Within DFT (PBE), MoCoAl₂ (P4/mmm, #123) (remark: without LO-TO splitting) is found to have a highest-frequency Γ mode without LO–TO splitting of 361 cm⁻¹.
Cs2ClBr (P4/mmm) (+2.4% biaxial strain in the (001) plane) was studied in PET-OMAD-S (machine-learned potential) (remark: without LO-TO splitting), where its highest-frequency Γ mode without LO–TO splitting equals 113 cm⁻¹.
Within r2SCAN meta-GGA, CuAu-type In₀.₅Ga₀.₅As ((001) in-plane biaxial strain of -0.8%) (remark: without LO-TO splitting) is found to have a highest-frequency Γ mode without LO–TO splitting of 251 cm⁻¹.
KLiSe (P4/nmm, #129) (uniaxial [100] strain of -0.8%) was studied in DFT (PBEsol) (remark: without LO-TO splitting), where its highest-frequency Γ mode without LO–TO splitting equals 372 cm⁻¹.
ordered AlAs₀.₅Sb₀.₅ (Pmn2₁, #31) (uniaxial [010] strain of -4.5%) was studied in DFT (PBEsol) (remark: without LO-TO splitting), where its highest-frequency Γ mode without LO–TO splitting equals 372 cm⁻¹.
Within EAM (force field), Co₃Pt (Pm3̄m, #221) (under an applied pressure of 5 GPa) (remark: without LO-TO splitting) is found to have a highest-frequency Γ mode without LO–TO splitting of 292 cm⁻¹.
Within vdW-DF-cx, GeZrO₄ (P4̄m2, #115) (remark: without LO-TO splitting) is found to have a highest-frequency Γ mode without LO–TO splitting of 702 cm⁻¹. When GeZrO4 (I41/a) is measured, the highest zone-centre phonon is 802 cm⁻¹ (powder, Raman spectroscopy).
Within DFT (PBE), tetragonal PbTiO3 (P4mm) (-1.6% biaxial strain in the (001) plane) (remark: doubtful: it relaxed to a cell whose proportions differ from the given one's by over 8%; without LO-TO splitting) is found to have a highest-frequency Γ mode without LO–TO splitting of 759 cm⁻¹. Experimentally, unstrained PbTiO3 (tetragonal, P4mm) has a highest zone-centre phonon of 794 cm⁻¹ (single crystal, A1(LO3) mode, Raman).
SnSi₅C₆ (P3m1, #156) was studied in GFN1-xTB (tight binding) (remark: without LO-TO splitting), where its highest-frequency Γ mode without LO–TO splitting equals 866 cm⁻¹.
Within AM05, wurtzite CdS (uniaxial [112̄0] strain of +3%) (remark: without LO-TO splitting) is found to have a highest-frequency Γ mode without LO–TO splitting of 289 cm⁻¹. In the lab, CdS (F-43m) shows a highest zone-centre phonon of 246 cm⁻¹ (film, 4.1 nm, 100 K, in situ resonant Raman).
A two-dimensional crystal of CdI₂ was studied in r2SCAN meta-GGA (remark: without LO-TO splitting), where its highest-frequency Γ mode without LO–TO splitting equals 168 cm⁻¹.
Within MACE-MPA-0 (machine-learned potential), InB₄AsSb₄ (R3m, #160) (remark: without LO-TO splitting) is found to have a highest-frequency Γ mode without LO–TO splitting of 489 cm⁻¹.
Ge₇Sn₅ (R3, #146) was studied in GFN1-xTB (tight binding) (remark: without LO-TO splitting), where its highest-frequency Γ mode without LO–TO splitting equals 259 cm⁻¹.
Within PET-OMat-S (machine-learned potential), VNbS₄ (I4̄m2, #119) (remark: without LO-TO splitting) is found to have a highest-frequency Γ mode without LO–TO splitting of 330 cm⁻¹.
Within MACE-MPA-0+D3(BJ) (machine-learned potential), MgCdZnO₃ (P2₁, #4) (remark: without LO-TO splitting) is found to have a highest-frequency Γ mode without LO–TO splitting of 575 cm⁻¹.
Sn₂HfRuO₆ (C2/m, #12) was studied in SevenNet-l3i5 (machine-learned potential) (remark: without LO-TO splitting), where its highest-frequency Γ mode without LO–TO splitting equals 720 cm⁻¹.
SrZn2P2 (P-3m1) was studied in DFT (PBEsol) (remark: without LO-TO splitting), where its highest-frequency Γ mode without LO–TO splitting equals 299 cm⁻¹. As measured, SrZn2P2 (P-3m1) has a highest zone-centre phonon of 313 cm⁻¹ (film, Raman).
Within r2SCAN meta-GGA, B₁₃Ge₂ (R3̄m, #166) (remark: without LO-TO splitting) is found to have a highest-frequency Γ mode without LO–TO splitting of 972 cm⁻¹.
TiMoN (P3m1, #156) was studied in DFT (PBEsol) (remark: without LO-TO splitting), where its highest-frequency Γ mode without LO–TO splitting equals 599 cm⁻¹.
CuZn₃O₄ (P3m1, #156) was studied in MACE-MPA-0 (machine-learned potential) (remark: without LO-TO splitting), where its highest-frequency Γ mode without LO–TO splitting equals 491 cm⁻¹.
TiW (Cmmm, #65) was studied in PET-MAD-S 1.6 (machine-learned potential) (remark: without LO-TO splitting), where its highest-frequency Γ mode without LO–TO splitting equals 226 cm⁻¹.
Within SevenNet-l3i5+D3(BJ) (machine-learned potential), ordered Hg₀.₂₅Zn₀.₇₅Te (P3m1, #156) (remark: without LO-TO splitting) is found to have a highest-frequency Γ mode without LO–TO splitting of 181 cm⁻¹.
Within DFT (PBE), InGaAlSb₃ (Imm2, #44) (remark: without LO-TO splitting) is found to have a highest-frequency Γ mode without LO–TO splitting of 306 cm⁻¹.
Within MACE-MPA-0 (machine-learned potential), Cr₃SnO₈ (C2/m, #12) (remark: without LO-TO splitting) is found to have a highest-frequency Γ mode without LO–TO splitting of 616 cm⁻¹.
Within rigid-ion Morse (force field), Sc₂ZnSiO₆ (P6̄m2, #187) (remark: without LO-TO splitting) is found to have a highest-frequency Γ mode without LO–TO splitting of 985 cm⁻¹.
Within SevenNet-0+D3(BJ) (machine-learned potential), TiSnS4 (P-3m1) (+0.8% biaxial strain in the (0001) plane) (remark: without LO-TO splitting) is found to have a highest-frequency Γ mode without LO–TO splitting of 330 cm⁻¹.
ordered Hf₀.₅Zr₀.₅TaO₄ (Pmmm, #47) was studied in MACE-MPA-0 (machine-learned potential) (remark: without LO-TO splitting), where its highest-frequency Γ mode without LO–TO splitting equals 662 cm⁻¹.
CoAgRu (I4mm, #107) was studied in SevenNet-0 (machine-learned potential) (remark: without LO-TO splitting), where its highest-frequency Γ mode without LO–TO splitting equals 251 cm⁻¹.
Within PET-OMAD-S+D3(BJ) (machine-learned potential), InGaAlAs₃ (Cm, #8) (remark: without LO-TO splitting) is found to have a highest-frequency Γ mode without LO–TO splitting of 355 cm⁻¹.
MoSeTe (P6̄m2, #187) was studied in rVV10 (remark: without LO-TO splitting), where its highest-frequency Γ mode without LO–TO splitting equals 316 cm⁻¹.
nitratine (NaNO₃) was studied in PET-MAD-S 1.6 (machine-learned potential) (remark: without LO-TO splitting), where its highest-frequency Γ mode without LO–TO splitting equals 1367 cm⁻¹. Experimentally, NaNO3 (R-3c) has a highest zone-centre phonon of 1384 cm⁻¹ (powder, film, micro-Raman).
Pb₄C₃Ge (P4̄3m, #215) was studied in SevenNet-0 (machine-learned potential) (remark: without LO-TO splitting), where its highest-frequency Γ mode without LO–TO splitting equals 385 cm⁻¹.